Within DFT-PBEsol, Li4GaBSb2 (space group R-3m, No. 166) (at p = 1.5 GPa) is found to have a N(E) within ~0.4 eV of E_F of 0.217 states/eV per atom.

Within vdW-DF-C09, CdCaH2F2 (space group Cmmm, No. 65) is found to have a reciprocal of the direction-averaged inverse hole effective mass of 1.998 m₀.

Na4Cd2CS2 (space group P4/mmm, No. 123) was studied in DFT-PBEsol (remark: doubtful: it includes the strain energy of another functional's geometry), where its formation energy per atom equals 0.0 eV/atom.

Mn6AuInC2 (space group P4/mmm, No. 123) was studied in MACE-MPA-0 (machine-learned potential), where its polycrystalline shear modulus in the Voigt-Reuss-Hill approximation equals 78.08 GPa, its polycrystalline Young's modulus (Hill) equals 196.2 GPa, its single-crystal elastic constant C11 equals 236.4 GPa, its single-crystal elastic constant C12 equals 82.32 GPa, its single-crystal elastic constant C13 equals 83.51 GPa and its single-crystal elastic constant C33 equals 235.1 GPa.

Within MACE-MPA-0 (machine-learned potential), WHfO4 (space group Cmmm, No. 65) (under biaxial strain of +2.4% in the (001) plane, other dimensions fixed) (remark: doubtful: it relaxed to a cell whose proportions differ from the given one's by over 8%) is found to have a strain energy E_s of 15.66 meV atom⁻¹ and an avg. in-plane stress (+ = tension) of 7.960 GPa.

ordered InSe0.5S0.5 (space group P-3m1, No. 164) was studied in MACE-MPA-0+D3(BJ) (machine-learned potential), where its single-crystal elastic constant C44 equals 9.61 GPa and its Poisson's ratio (Voigt–Reuss–Hill average) equals 0.286.

Within GFN1-xTB (tight binding), Ge3Si (space group C2/m) is found to have an atomic volume of 24 Å3/atom.

Within optB88-vdW, a free-standing 2D crystal of ScSbSeTe2 (remark: doubtful) is found to have an ionisation energy of 6.1 eV.

CaFe2HfO6 (space group R32, No. 155) was studied in PET-OMat-S (machine-learned potential), where its atomic volume equals 11 Å3/atom.

CoCuAl5 (space group Cm) (-1% biaxial strain in the (010) plane) was studied in PET-OMat-S (machine-learned potential), where its strain energy E_s equals 1.322 meV atom⁻¹ and its avg. in-plane stress (+ = tension) equals -1.465 GPa.

When unstrained CdS (P63mc) is measured, the Poisson's ratio is 0.364 (isotropic average of measured elastic constants), the longitudinal speed of sound is 4.5 km/s (single crystal, 300 K, piezoelectrically active mode) and the Debye temperature is 219 K. When unstrained CdS (hexagonal, P63mc) is measured, the C33 is 93.6 GPa (single crystal, constant electric field) and the C44 is 14.9 GPa (single crystal, 298 K). When unstrained CdS (wurtzite, P63mc) is measured, the transverse speed of sound is 1.84 km/s. CdS (space group P63mc) (on the lattice of HgS) was studied in DFT-PBE, where its single-crystal elastic constant C33 equals 79.17 GPa, its single-crystal elastic constant C44 equals 15.52 GPa, its Poisson's ratio (Voigt–Reuss–Hill average) equals 0.326, its aggregate compressional wave velocity V_P equals 3.956 km/s, its transverse acoustic velocity v_T in polycrystalline form equals 2.011 km/s and its Debye temperature from elastic constants equals 223.5 K.

Ir8GeSi7 (space group R3) was studied in SevenNet-l3i5 (machine-learned potential), where its formation energy per atom equals -0.5 eV/atom.

CoNi4Si10 (space group Immm) was studied in AM05 (remark: doubtful: it includes the strain energy of another functional's geometry), where its formation energy per atom equals -0.5 eV/atom.

Within rVV10, MoAsBr (space group P-6m2, No. 187) is found to have an atomic volume of 21 Å3/atom.

Within PET-MAD-S 1.6 (machine-learned potential), Al3P2As (space group Pmm2, No. 25) (remark: without LO-TO splitting) is found to have a highest-frequency Γ mode without LO–TO splitting of 460 cm^-1.

When CaF2 (Fm-3m) is measured, the volume is 13.50 Å³/atom (100 K, diffraction). Within DFT (r2SCAN), calcium difluoride (space group Pmc21, No. 26) is found to have an atomic volume of 14 Å3/atom.

Within rSCAN, ordered GeSe0.75S0.25 (space group Pm-3m, No. 221) is found to have a polycrystalline shear modulus in the Voigt-Reuss-Hill approximation of 50.41 GPa, a polycrystalline Young's modulus (Hill) of 119.9 GPa, a single-crystal elastic constant C11 of 176.0 GPa, a single-crystal elastic constant C12 of 8.53 GPa, a single-crystal elastic constant C44 of 35.43 GPa and a Poisson's ratio (Voigt–Reuss–Hill average) of 0.189.

Within MACE-MPA-0 (machine-learned potential), BaPbZr2O6 (space group I-42m, No. 121) (remark: without LO-TO splitting) is found to have a highest-frequency Γ mode without LO–TO splitting of 743 cm^-1.

Within PBE+U, CaGd2Se4 (space group Pnma) is found to have an atomic volume of 28 Å3/atom.

Na2H2SbCl (space group Pm, No. 6) (at p = 1 GPa) was studied in DFT-PBE (remark: doubtful), where its reciprocal of the direction-averaged inverse hole effective mass equals 0.783 m₀.

Within DFT-PBEsol, ScInAl2O6 (space group R3, No. 146) (remark: without LO-TO splitting) is found to have a highest-frequency Γ mode without LO–TO splitting of 678 cm^-1.

ordered Ta0.5Nb0.5Co3 (space group P4/mmm, No. 123) (ε_[100] = +1%, uniaxial) was studied in DFT-PBE, where its N(E) within ~0.2 eV of E_F equals 0.927 states/eV per atom.

Within DFT-PBE, ordered Hf0.5Ti0.5Si (space group Pmc21, No. 26) is found to have a N(E) within ~0.4 eV of E_F of 0.348 states/eV per atom.

Within PET-OMat-S (machine-learned potential), Ag5Ge2 (space group R-3m) (-0.5% biaxial strain in the (10-10) plane) is found to have a strain energy E_s of 0.118 meV atom⁻¹ and an avg. in-plane stress (+ = tension) of -0.183 GPa.